Calculated properties

Formula	Symmetry	Case	experiment	Method	Remark	Result
HfTe2	P-3m1	-4.5% uniaxial strain along [1-100]	-	optB88-vdW	-	average volume per atom 30.9 A^3/atom
B2 Co1 Ni3	Fmm2	uniaxial ε_[001] = +2%, ε$_{⊥}$ = 0	-	WC	-	total magnetic moment per atom 0.14 Bohr magnetons per atom
δ3-molybdenum mononitride	-	(0001) plane strained biaxially by +1.2%	-	PBE	-	ε$_{⊥}$ (normal to the (0001) plane) -0.695 %
Co1 Fe1	C2/m	uniaxial strain ε = +3% along [010]	-	PBE	-	maximum distance from Co to its first-shell neighbors 2.491 Å; average transverse strain -0.779 %
Al1 Ga4 In1 N6	Cm	(010) biaxial strain, ε$_{∥}$ = +2%, ε$_{⊥}$ = 0	-	HSE06@PBE	-	calculated VBM–CBM gap 2.42 eV
GeSi3	P-4m2	+1.5% biaxial strain in the (100) plane	Si0.75Ge0.25 (diamond-type random alloy, Fd-3m): highest zone-centre phonon 502 cm⁻¹ (film, 300 K, Raman scattering)	MACE-MPA-0 (machine-learned potential)	without LO-TO splitting	highest-frequency Γ mode without LO–TO splitting 387 cm-1
Bi4 Ca2 Mn1 Ti1	P$\bar{4}$m2	-	-	PBEsol	doubtful	total magnetic moment per atom 0.35 Bohr magnetons per atom
ordered GeS$_{0.5}$Se$_{0.5}$	P2$_{1}$/m	(001) plane strained biaxially by +3.6%	unstrained GeS0.5Se0.5 (alloy, Pnma): smallest direct gap 1.38 eV (polarised absorption and photoreflectance)	HSE06@PBE	-	calculated minimum direct band gap 1.726 eV
Hf1 O5 W1	Pm	uniaxial ε_[100] = +2.25%, ε$_{⊥}$ = 0	-	PET-OMAD-S (machine-learned potential)	-	total energy per atom referenced to zero strain 5.051 meV atom⁻¹; applied uniaxial stress (σ > 0 for tension) 4.810 GPa
hexagonal diamond silicon	-	(0001) plane strained biaxially by -0.75%	-	revPBE	-	total energy per atom referenced to zero strain 1.616 meV atom⁻¹; mean biaxial stress (tension positive) -1.657 GPa
As2 Fe4 Gd1	P4$_{2}$/mnm	-	-	PBE+U	-	total magnetic moment per atom 0.07 Bohr magnetons per atom
Ge2 Si2 Ti3 V1	Pmmm	under 12 GPa	-	revPBE	-	density of states within about 0.2 eV of the Fermi energy 0.620 states/eV per atom
Cu2 Pd1 Sn1	F$\bar{4}$3m	-	-	RPBE	-	calculated VBM–CBM gap 0.00 eV
Bi4O4Cl3Br	Amm2	-3% biaxial strain in the (001) plane	-	PBE+D3(BJ)	-	calculated minimum direct band gap 2.770 eV
nickel (Ni)	-	-	volume 10.94 Å³/atom (diffraction)	rev-vdW-DF2	-	average volume per atom 10.6 A^3/atom
Ca1 Nb1 O6 Sc2	R32	-	-	MACE-MPA-0 (machine-learned potential)	-	min. optical phonon freq. at Γ (imag. as negative) -262.1 cm-1
ordered Mg$_{0.25}$Cd$_{0.5}$Zn$_{0.25}$S	P3m1	uniaxial ε_[11$\bar{2}$0] = -3.6%, ε$_{⊥}$ = 0	-	r2SCAN+D3(BJ)	-	calculated minimum direct band gap 2.131 eV
Ge3 Si7 Sn4	R3m	under 4.5 GPa	-	GFN1-xTB (tight binding)	-	average volume per atom 23.9 A^3/atom
Hg3 Se1 Te2	P3m1	-	-	r²SCAN	-	E$_{f}$ -0.19 eV atom⁻¹
Si4Sb3Br3	P21/m	-	-	HSE06	-	calculated VBM–CBM gap 0.00 eV
Nb2 O10 Sb1 Ta1	Pm	-	-	TPSS	-	harmonic mean of the directional hole effective masses 1.725 m₀
Ag1 Fe1 Nd1 Si3	P$\bar{6}$m2	-	-	r²SCAN	-	total magnetic moment per atom 0.80 Bohr magnetons per atom
Ga4TeSeS2	P3m1	-3.6% biaxial strain in the (0001) plane, other dimensions held	-	PBE+D3(BJ)	doubtful	total energy per atom referenced to zero strain 26.45 meV atom⁻¹
NbMoO4	C2/m	+1.2% biaxial strain in the (010) plane	-	LDA	-	density of states within about 0.4 eV of the Fermi energy 0.322 states/eV per atom